PET-OMAD-S (machine-learned potential) gives KGaSe₂ in I4̄2d, tetragonal a volume per atom of 28.3 Å³/atom.

SCAN predicts that Cu₂AuSn in P4/mmm, tetragonal has a near-Fermi-level density of states (DOS, window half-width ≈ 0.2 eV) of 0.284 states/eV per atom and a mean carrier speed at the Fermi energy of 11.03 10⁵ m/s.

DFT-PBEsol predicts that Pt₄Al₅Ge in Cmmm, orthorhombic has a volume per atom of 15.1 Å³/atom.

DFT-r2SCAN gives CuWS₄ in P2/c, monoclinic (P = 6 GPa) a volume per atom of 16.9 Å³/atom.

DFT-PBEsol predicts that CrPd₂ in P2₁/m, monoclinic (biaxially strained by +1.2% in the (001) plane) has a near-Fermi-level density of states (DOS, window half-width ≈ 0.4 eV) of 1.125 states/eV per atom, a maximum site-projected spin moment of 2.804 Bohr magnetons, a strain energy of 2.733 meV per atom and a half-trace of the in-plane stress tensor (compression negative) of 2.498 GPa.

DFT (LDA) predicts that ZrTi₃Bi₂P₂ in P3m1, trigonal has a heat of formation of -0.93 eV per atom.

rVV10 predicts that Sn₂PbS₃ in I4/mmm, tetragonal (in the unit cell of Sn₂HgS₃) has a bulk modulus of 73 GPa.

DFT-r2SCAN predicts that Cu₄ZnCdO₈ in F4̄3m, cubic has a maximum site-projected spin moment of 0.941 Bohr magnetons and a median of the optical transition energies of 2.432 eV.

DFT (LDA) gives Ge₂N₂O in Cmc2₁, orthorhombic (uniaxial [010] strain of +1%) (remark: doubtful) a hole effective mass (harmonic mean over directions) of 1.860 m₀.

PBEsol+DMFT gives Ti₃Co₁₃ in P6̄m2, hexagonal (P = 16 GPa) a largest long-lived d-shell local moment in the paramagnetic state of 0.513 Bohr magnetons, a largest instantaneous d-shell magnetic moment of 1.616 Bohr magnetons and a quasiparticle mass renormalization of 1.682.

GLLB-SC gives Sn₄GeTe₅ in I4, tetragonal a hole effective mass (harmonic mean over directions) of 0.159 m₀.

DFT (LDA) gives Mn₃NP in Cmcm, orthorhombic (non-spin-polarized) (remark: doubtful: it includes the strain energy of another functional's geometry) an E − E_FM (FM-initialized reference) of -220.0 meV per Mn atom.

PET-MAD-S 1.6 (machine-learned potential) predicts that Mo5Sn in Cmmm has a volume per atom of 16.4 Å³/atom.

r2SCAN+rVV10 predicts that Sc₄Sb₂PSe in P4/mmm, tetragonal has a near-Fermi-level density of states (DOS, window half-width ≈ 0.2 eV) of 0.262 states/eV per atom.

rVV10 gives C₆H₇N₃O₃ in P2₁/c, monoclinic (under biaxial strain of +1.6% in the (001) plane, other dimensions fixed) (remark: doubtful) a hole effective mass (harmonic mean over directions) of 5.637 m₀.

PET-OMat-S (machine-learned potential) gives InGa₃Sb₃As in R3m, rhombohedral a heat of formation of -0.17 eV per atom.

SevenNet-0 (machine-learned potential) gives Ag2AlInO4 in P2/m a bulk modulus of 123 GPa.

DFT-HSE06 gives Cd₄Hg₂SeTe₅ in Cm, monoclinic a calculated energy gap of 0.84 eV.

DFT-PBEsol predicts that TaNb₄N₅ in R3̄m, rhombohedral (P = 6 GPa) has a volume per atom of 10.3 Å³/atom.

DFT (LDA) gives fcc nickel (uniaxial [111] strain of +1.5%) a calculated energy gap of 0.00 eV. As measured, unstrained Ni (Fm-3m) has a band gap of 0 eV (a metal, no gap).

HSE06+D3 gives NaHTe in P4/nmm, tetragonal a volume per atom of 26.6 Å³/atom.

DFT-PBEsol gives La₂Ir₃NiP₄ in P4̄m2, tetragonal a volume per atom of 16.4 Å³/atom.

SCAN predicts that MgZrSe2 in P63/mmc (remark: doubtful) has a hole effective mass (harmonic mean over directions) of 0.373 m₀.

MACE-MPA-0 (machine-learned potential) predicts that Mg₃HfTi₂Ag₆ in Cmmm, orthorhombic (uniaxial [100] strain of -2%) (remark: doubtful: it relaxed to a cell whose proportions differ from the given one's by over 8%) has a strain energy of 1.457 meV per atom and a stress along the uniaxial loading direction (positive for tension) of -1.219 GPa.

HSE06+D3(BJ) gives Ti₂Pt₃S₃Se₇ in P3m1, trigonal (P = 4 GPa) a calculated energy gap of 0.00 eV.

vdW-DF2 predicts that AgCuSe6 in C2/m (+2% biaxial strain in the (100) plane) has a near-Fermi-level density of states (DOS, window half-width ≈ 0.2 eV) of 0.347 states/eV per atom.

DFT-r2SCAN predicts that CuInSi₂O₆ in R3, rhombohedral (biaxially strained by -0.5% in the (0001) plane) has an electron effective mass m* of 0.37 m₀.

DFT-HSE06 gives SrMgZnF6 in P312 a calculated energy gap of 7.74 eV.

HSE06+D3 gives PbFCl-type bismuth oxide bromide (biaxially strained by -4.5% in the (001) plane) an out-of-plane strain ε_⊥ for the (001) orientation of 5.831 %.

vdW-DF gives AlBiS in Cmc21 (-2% biaxial strain in the (001) plane) a calculated energy gap of 0.00 eV.

DFT-r2SCAN gives Ru₃Ni₂Al₅ in P2/m, monoclinic a near-Fermi-level density of states (DOS, window half-width ≈ 0.2 eV) of 0.214 states/eV per atom.

DFT-PBEsol gives YTiNO₂ in I2₁2₁2₁, orthorhombic a lowest ω_opt(Γ) (< 0 if imaginary) of 34.15 cm-1, an orientationally averaged electronic relative permittivity ε_r,∞ of 8.120 and a directionally averaged long-wavelength refractive index of 2.850.